First-principles data

orthorhombic TiIr$_{2}$ [No. 62] | PBE | net magnetic moment μ: 0.0 μB per atom
monoclinic CaEu$_{3}$N$_{2}$H$_{2}$ [No. 8] | r2SCAN | net magnetic moment μ: 2.6 μB per atom
rhombohedral Li$_{3}$In$_{2}$ [No. 166] | the RPA on formation and cohesion (on PBEsol's orbitals) | RPA atomization energy per atom: 2.14 eV atom⁻¹
monoclinic Na$_{3}$Fe(PO$_{4}$)$_{2}$ [No. 12] | r2SCAN | max. atomic moment: 3.97 μB | saturation magnetization: 0.00 T | E(lowest non-FM order) − E(FM): -10 meV per magnetic atom [expt.: Na3Fe(PO4)2 (C2/c): saturation moment per atom 0.375 μB (powder, in a saturating field, 1.4 K, pulsed-field magnetisation to 50 T)]
orthorhombic TaMnB [No. 62] | r2SCAN | calculated bandgap: 0.0 eV
trigonal Mn$_{2}$Co$_{2}$RhAs [No. 164] | r2SCAN | net magnetic moment μ: 1.7 μB per atom
orthorhombic RbBe$_{2}$CN$_{3}$ [No. 38] | r²SCAN+rVV10 | shear modulus: 38 GPa | Young's modulus of elasticity: 98 GPa
orthorhombic UNiOs [No. 74] | r2SCAN | cell volume per atom: 16 Å³ per atom
MnFeAlB2 [Cmcm] | r2SCAN | net magnetic moment μ: 0.0 μB per atom
orthorhombic SrNi$_{5}$GeP$_{2}$ [No. 63] | r2SCAN | formation enthalpy: -0.7 eV atom⁻¹
trigonal Ca$_{3}$WO$_{6}$ [No. 163] | r²SCAN+U | D$_{calc}$: 4.67 g/cm^3 | decomposition energy ΔE$_{d}$ (compound minus competing phases): 38 meV per atom
tetragonal Ca$_{2}$Au$_{2}$Pb [No. 127] | r2SCAN | D$_{calc}$: 9.09 g/cm^3 | decomposition energy ΔE$_{d}$ (compound minus competing phases): -30 meV per atom | E$_{coh}$: 3.53 eV atom⁻¹ | total density of states (TDOS) at E$_{F}$: 0.37 per eV per atom
tetragonal LiLaSb$_{2}$ [No. 129] | PBE | D$_{calc}$: 6.03 g/cm^3 | decomposition energy ΔE$_{d}$ (compound minus competing phases): -30 meV per atom | E$_{coh}$: 3.72 eV atom⁻¹ | total density of states (TDOS) at E$_{F}$: 0.32 per eV per atom
tetragonal CsAlF$_{4}$ [No. 141] | PBE | net magnetic moment μ: 0.0 μB per atom
monoclinic SbSe$_{2}$I$_{7}$ [No. 11] | r²SCAN+D4 | formation enthalpy: -0.1 eV atom⁻¹
orthorhombic Cr$_{7}$B$_{10}$ [No. 65], compare: elements | RPBE | RPBE equilibrium volume: 8.03 Å³ per atom | formation energy computed using the RPBE functional: -0.422 eV atom⁻¹ | maximum local magnetic moment (RPBE): 0.00 μB
triclinic V$_{2}$F$_{5}$ [No. 2] | r²SCAN+U | net magnetic moment μ: 0.7 μB per atom
monoclinic NH$_{4}$PBr$_{4}$ [No. 4] | r²SCAN+D4 | D$_{calc}$: 2.90 g/cm^3 | decomposition energy ΔE$_{d}$ (compound minus competing phases): 33 meV per atom
monoclinic Mn$_{2}$F$_{7}$ [No. 5] | r²SCAN+U | cell volume per atom: 12 Å³ per atom
monoclinic Cu$_{4}$Zn$_{3}$ [No. 12] | r2SCAN | bulk modulus B: 138 GPa
K12Fe24O41 [Cm] | r²SCAN+U | D$_{calc}$: 4.20 g/cm^3 | decomposition energy ΔE$_{d}$ (compound minus competing phases): 50 meV per atom
tetragonal CsRu$_{2}$P$_{2}$ [No. 139] | r²SCAN+rVV10 | net magnetic moment μ: 0.0 μB per atom
orthorhombic Yb$_{2}$VO$_{4}$ [No. 61] | r²SCAN+U | net magnetic moment μ: 0.1 μB per atom
GdHfTeI5 [P2/m] | r2SCAN | D$_{calc}$: 5.33 g/cm^3 | decomposition energy ΔE$_{d}$ (compound minus competing phases): 72 meV per atom | E$_{coh}$: 3.62 eV atom⁻¹